Q: What does DFT (LDA) give for an isolated sheet of Bi₂GeTe₄ [No. 166] (1L)?
A: The valence band maximum below the vacuum level is 5.3 eV.

Task: estimate the WC result for the (010) facet of CoCuGeSi [No. 31] (5.6 Å thin film).
Answer: E_vac − E_F 4.8 eV

Q: What does DFT-PBE give for a Zn-for-Au substitution (ZnAu) in AuO₂Rb₃ [No. 167] (1 out of 4)?
A: The lattice constant a is 8.484 Å, the c is 15.58 Å, the average distance from the dopant site to its 2 nearest neighbors is 1.819 Å and the volume change per atom is 2.539 %.

Task: estimate the HSE06@PBE result for F substituting for O in Li2PdO2 [Immm] (1 in 18) (remark: doubtful).
Answer: calculated largest energy gap near the Fermi level 1.109 eV

Q: What does SevenNet-l3i5 (machine-learned potential) give for the (11-20) facet of AgW₂ [No. 164] (4.6 Å thin film)?
A: The surface energy γ is 2.5 J/m^2.

Task: estimate the GLLB-SC result for GeSi₂ [No. 12].
Answer: calculated energy gap 0.9 eV

Q: What does DFT (LDA) give for MoP₃TaW [No. 38]?
A: The electronic density of states near the Fermi level (within about 0.4 eV) is 0.401 states/eV per atom.

Q: What does MACE-MPA-0 (machine-learned potential) give for a neutral Ge vacancy (VGe) (next to 2 Ge and 2 Si) in Ge₃Si₃Sn₂ [No. 6] (pure-element reservoirs, 32-atom supercell)?
A: The defect formation energy is 0.8 eV.

Q: What does DFT-PBE give for Hf2RuNi [P4/mmm]?
A: The bulk modulus B_0 is 172 GPa.

Task: estimate the DFT-PBE result for a neutral Se vacancy (VSe) in NbSe₂ [No. 194] (supercell of 24 atoms) (remark: doubtful).
Answer: electronic density of states near the Fermi level (within about 0.4 eV) 0.569 states/eV per atom

Task: estimate the HSE06@PBE result for the (11-20) facet of AlInP₂ [No. 156] (10.0 Å thin film).
Answer: calculated smallest valence-to-conduction band gap at the same k-point 2.509 eV
Measurements on Al0.5In0.5P (alloy, F-43m) find a smallest direct gap of 2.69 eV (film, 5 K).

Task: estimate the vdW-DF-cx result for the (101) surface of Zr2Si [I4/mcm] (10.3 Å film).
Answer: E_vac − E_F 3.0 eV

Task: estimate the DFT-PBEsol result for a Bi-for-Si substitution (BiSi) in Ge₇Si [No. 156] (1 out of 4) (remark: doubtful).
Answer: substitution energy E_sub 0.9 eV

Task: estimate the DFT-r2SCAN result for AlWMo [I4mm].
Answer: lattice constant a 3.246 Å, c 8.836 Å, ρ_calc 10.94 g cm⁻³, nearest-neighbor distance averaged over all atoms 2.687 Å and min. internuclear distance 2.647 Å

Task: estimate the PW91 result for LiNaNbO₆Ta [No. 146] (remark: doubtful: it includes the strain energy of another functional's geometry).
Answer: energy of mixing ΔE_mix (reference states: NaLiNb₂O₆ and NaLiTa₂O₆, both in space group R3) 2.722 meV/atom

Q: What does PBE0@PBE give for the (11-20) surface of Mg3SSe2 [P3m1] (6.2 Å film)?
A: The calculated smallest valence-to-conduction band gap at the same k-point is 4.421 eV.